Calculated properties

Task: estimate the DFT (r2SCAN) result for B3 La2 Na3 O9 (space group C2).
Answer: enthalpy of formation -2.87 eV atom⁻¹

Task: estimate the DFT (r2SCAN) result for C2 Gd1 Ru6 Sn1 (space group Fm3̄m).
Answer: elastic shear modulus 138 GPa and Young's modulus E 349 GPa

Task: estimate the DFT (PBE) result for ZnIn2S4 (space group R-3m).
Answer: cell volume per atom 23.1 Å^3/atom
As measured, ZnIn2S4 (R3m) has a volume of 22.65 Å³/atom (diffraction).

Q: What does DFT (r2SCAN) give for TlCuO2 (space group Cmcm)?
A: The bulk elastic modulus is 34 GPa.

Task: estimate the hybrid DFT (HSE06) result for Cl3 K1 Sr1 (space group Pnma).
Answer: theoretical Eg 6.69 eV

Q: What does DFT (r2SCAN) give for Ni6 V1 W1 (space group P4/mmm)?
A: The elastic shear modulus is 112 GPa and the Young's modulus E is 291 GPa.

Task: estimate the r2SCANh result for Ni1 S6 Ta3 (space group P6₃22).
Answer: total magnetic moment per atom 0.13 μB per atom

Task: estimate the r2SCAN+rVV10 result for Au1 Cl4 Pd1 Rb1 (space group P2₁/m).
Answer: enthalpy of formation -1.03 eV atom⁻¹

Q: What does r2SCAN0 give for Cs2KYF6 (space group Fm-3m)?
A: The enthalpy of formation is -3.66 eV atom⁻¹.

Task: estimate the DFT (r2SCAN) result for B2 Cr3 Re1 (space group Fmm2).
Answer: density 10.07 g/cm³, energy relative to competing phases 28 meV per atom, cohesive energy 5.32 eV atom⁻¹ and total DOS at the Fermi energy 0.71 per eV per atom

Q: What does DFT (r2SCAN) give for V1 Zn3 (space group Pm3̄m) (ISPIN = 1)?
A: The density is 7.60 g/cm³, the cohesive energy is 2.35 eV atom⁻¹ and the total DOS at the Fermi energy is 0.45 per eV per atom.

Task: estimate the r2SCAN+rVV10 result for Cd1 I4 Mn1 (space group C2/m).
Answer: total magnetic moment per atom 0.00 μB per atom

Task: estimate the DFT (r2SCAN) result for CaWO4 (space group I41/a).
Answer: cell volume per atom 13.0 Å^3/atom
In experiments on it, the volume is 13.03 Å³/atom (diffraction).

Task: estimate the r2SCAN+rVV10 result for As1 Te2 Zr2 (space group P3̄m1).
Answer: density 6.40 g/cm³, energy relative to competing phases 6 meV per atom, cohesive energy 5.19 eV atom⁻¹ and total DOS at the Fermi energy 0.33 per eV per atom

Task: estimate the DFT (r2SCAN) result for Br6 Na1 Rb2 Ru1 (space group P3̄m1).
Answer: max. atomic moment 0.80 μ_B, magnetic polarization J 0.00 T and energy of the lowest non-ferromagnetic order relative to the ferromagnetic state 0.0 meV per magnetic atom

Task: estimate the hybrid DFT (HSE06) result for S6 Sn2 Zr1 (space group P3̄1m).
Answer: theoretical Eg 1.42 eV

Task: estimate the r2SCAN+U result for BiCoO3 (space group Cc).
Answer: magnetic polarization J 0.00 T and energy of the lowest non-ferromagnetic order relative to the ferromagnetic state -86 meV per magnetic atom

Q: What does DFT (r2SCAN) give for Au2 Ca1 Zn1 (space group Cmcm)?
A: The cell volume per atom is 19.7 Å^3/atom.

Q: What does r2SCAN+rVV10 give for Cu1 Fe1 Se2 (space group P4̄2m)?
A: The cell volume per atom is 20.8 Å^3/atom.
In the lab, Cu1 Fe1 Se2 (P-42c) shows a volume of 21.12 Å³/atom (diffraction).

Q: What does DFT (r2SCAN) give for F6 Sc1 W1 (space group P4/m)?
A: The total magnetic moment per atom is 0.00 μB per atom.

Q: What does r2SCAN+D4 give for Br2 Ge1 H2 (space group P1)?
A: The density is 3.17 g/cm³ and the energy relative to competing phases is 39 meV per atom.

Task: estimate the DFT (PBE) result for Au1 N1 Sr2 (space group Cmcm).
Answer: density 6.68 g/cm³, energy relative to competing phases 16 meV per atom, cohesive energy 3.52 eV atom⁻¹ and total DOS at the Fermi energy 0.09 per eV per atom

Q: What does hybrid DFT (HSE06) give for Bi1 F2 S2 Sb1 (space group P2₁)?
A: The theoretical Eg is 2.25 eV.

Q: What does DFT (r2SCAN) give for Au1 F6 Na1 Rb2 (space group Fm3̄m)?
A: The theoretical smallest direct band-gap energy Eg,dir is 1.45 eV.

Q: What does r2SCAN+U give for Fe3 O6 V1 (space group P1)?
A: The total magnetic moment per atom is 0.10 μB per atom.

Task: estimate the hybrid DFT (HSE06) result for As1 La1 S1 (space group Pnma).
Answer: theoretical smallest direct band-gap energy Eg,dir 0.59 eV and density 5.68 g/cm³

Task: estimate the DFT (r2SCAN) result for Cr1 N1 (space group P6₃/mmc).
Answer: max. atomic moment 2.19 μ_B, magnetic polarization J 0.00 T and energy of the lowest non-ferromagnetic order relative to the ferromagnetic state -422 meV per magnetic atom
In the lab, Cr1 N1 (orthorhombic antiferromagnetic, Pnma) shows an ordered moment of 2.36 μB (for Cr, neutron diffraction).

Task: estimate the DFT (r2SCAN) result for Li2LuPd (space group F-43m).
Answer: cell volume per atom 18.1 Å^3/atom

Q: What does DFT (r2SCAN) give for Ce1 Pd3 Si2 (space group Imma)?
A: The cell volume per atom is 17.2 Å^3/atom.

Q: What does r2SCAN+D4 give for Si1 Ti1 Y1 (space group P4/nmm)?
A: The enthalpy of formation is -0.75 eV atom⁻¹.

Q: What does r2SCAN+U+rVV10 give for WTc3N4Cl8 (space group C2)?
A: The cell volume per atom is 19.8 Å^3/atom.

Task: estimate the DFT (r2SCAN) result for Sn1 Ti3 (space group Fm3̄m).
Answer: bulk elastic modulus 117 GPa